Calculated properties

At the r2SCAN meta-GGA level, ZrTi2Bi (Cmcm) shows a V/N of 21 Å³/atom.
According to r2SCAN meta-GGA, GaLa3 (Pm-3m) has a V/N of 30 Å³/atom.
In experiments on Au3RbSe2 (P-3m1), the volume is 28.17 Å³/atom (diffraction). According to r²SCAN+rVV10, Au3RbSe2 (P-3m1) has a V/N of 28 Å³/atom.
At the r²SCAN+U level, W16SnBa7O48 (Cm) shows a V/N of 16 Å³/atom.
According to r2SCAN meta-GGA, V12Zr12C17 (C2/m) (non-spin-polarized) has a V/N of 13 Å³/atom.
According to r2SCAN meta-GGA, Nb7FeLi24O28 (P1) has a V/N of 10 Å³/atom.
According to r²SCAN0, Hf4CuSr23O32 (Cm) has a V/N of 17 Å³/atom.
At the r2SCAN meta-GGA level, CuTa2 (I4/mcm) shows a V/N of 16 Å³/atom.
According to r2SCAN meta-GGA, Mn2BaO4 (Pbcm) has a V/N of 13 Å³/atom.
At the r2SCAN meta-GGA level, Pt2La3Ca (Pmc21) shows a V/N of 29 Å³/atom.
At the r2SCAN meta-GGA level, Ga3IrHo2 (Cm) shows a V/N of 19 Å³/atom.
At the r2SCAN meta-GGA level, Zn6Hf7 (I4/mmm) shows a V/N of 18 Å³/atom.
At the r²SCAN+rVV10 level, C6H12O8·H2O (P-1) shows a V/N of 7 Å³/atom.
At the r2SCAN meta-GGA level, Al7Sr6O16 (I-43d) shows a V/N of 16 Å³/atom.
According to revTPSS, AlMg11Ca (C2/m) has a V/N of 24 Å³/atom.
At the HSE06+D3 level, Pb2HgO2F2 (C2/m) shows a V/N of 18 Å³/atom.
At the r2SCAN meta-GGA level, V2TiB4 (Immm) shows a V/N of 9 Å³/atom.
Experimentally, CrO3 (Ama2) has a volume of 14.71 Å³/atom (diffraction). At the r2SCAN meta-GGA level, chromium trioxide (Ama2) shows a V/N of 15 Å³/atom.
At the r2SCAN meta-GGA level, Ga2Cu2Te3S (C2) shows a V/N of 25 Å³/atom.
At the r2SCAN meta-GGA level, VZrN (P4/nmm) shows a V/N of 13 Å³/atom.
At the HSE06 hybrid DFT level, SnZnCu2SeS3 (P1) shows a V/N of 21 Å³/atom.
According to r²SCAN+rVV10, Ga2Al4O9 (P-3c1) has a V/N of 9 Å³/atom.
According to r2SCAN meta-GGA, NiMg2Ca2As3 (P63/mmc) has a V/N of 22 Å³/atom.
According to r²SCAN+rVV10, AgMgGaSe3 (C2221) has a V/N of 25 Å³/atom.
According to r²SCAN+rVV10, ZrP2S7 (Fddd) has a V/N of 24 Å³/atom.
According to DFT (PBEsol), Sc5AsSe4 (Immm) has a V/N of 20 Å³/atom.
According to r2SCAN meta-GGA, InBi2O4F (P2/m) has a V/N of 15 Å³/atom.
According to r²SCAN+rVV10, Ca3Sb2Te2S4 (R-3m) has a V/N of 26 Å³/atom.
According to r2SCAN meta-GGA, Fe2Sr2O7 (Fd-3m) has a V/N of 12 Å³/atom.
At the r2SCAN meta-GGA level, Ta2Ge (I4/mcm) shows a V/N of 17 Å³/atom.
According to r2SCAN meta-GGA, Ce2CaP3 (P-3m1) has a V/N of 25 Å³/atom.
At the r2SCAN meta-GGA level, SnZn12Mg3S16 (I-43m) shows a V/N of 21 Å³/atom.